DyCuPb (P63mc): calculated and measured properties

Lattice constant a: calculated: GGA-PBEsol 4.555 Å | lab: 4.571 Å (X-ray diffraction)
Lattice constant c: calculated: GGA-PBEsol 7.331 Å | lab: 7.345 Å (X-ray diffraction)